First-principles data

| Crystal | Symmetry | Theory | Bulk elastic modulus [GPa] | observed |
|---|---|---|---|---|
| perovskite EuO3Ti | Pm-3m | GGA-PBEsol | 194 | bulk modulus = 180.9 GPa (cubic perovskite, powder, 300 K, high-pressure x-ray diffraction) |
| scheelite F4LiLu | - | HSE | 88 | bulk modulus = 85 GPa (tetragonal I4_1/a, Birch-Murnaghan fit to experimental P-V data) |
| cubic Laves phase Al2Gd | - | RPBE | 72 | bulk modulus = 75.3 GPa |
| spinel MnFe2O4 | Fd-3m | r²SCAN | 171 | bulk modulus = 185 GPa (spinel) |